First-principles data

LaCo2GeSi (space group I4mm) by vdW-DF3-opt2 => volume 16 Å³/atom
CdZn4Se4Te (space group Imm2), at p = 2 GPa by MACE-MPA-0+D3(BJ) (machine-learned potential) (remark: without LO-TO splitting) => highest-frequency Γ mode without LO–TO splitting 240 1/cm
GeSiCSn (space group P-4m2) by PBEsol (remark: without LO-TO splitting) => highest-frequency Γ mode without LO–TO splitting 538 1/cm
Sr2BiTaO6 (space group C2/m) by HLE17 (remark: doubtful) => me* 0.59 m_0
FrNiH (space group Cmcm), on the lattice of FrPdH by PBEsol => DOS near EF (about ±0.2 eV) 0.582 states/eV per atom
GaS (space group R-3m), -1% uniaxial strain along [0001] by GW (G₀W₀@HSE06) => theoretical minimum direct band gap 3.112 eV; vs lab value: GaS (3-layer polytype, R-3m): band gap 2.55 eV (film, room-temperature photoluminescence)
delafossite RhPdO2 by r²SCAN+rVV10 => DOS near EF (about ±0.2 eV) 0.139 states/eV per atom
SrZnTeO5 (space group C2/c) by LDA (remark: doubtful: it includes the strain energy of another functional's geometry) => formation energy from the elements -2.1 eV per atom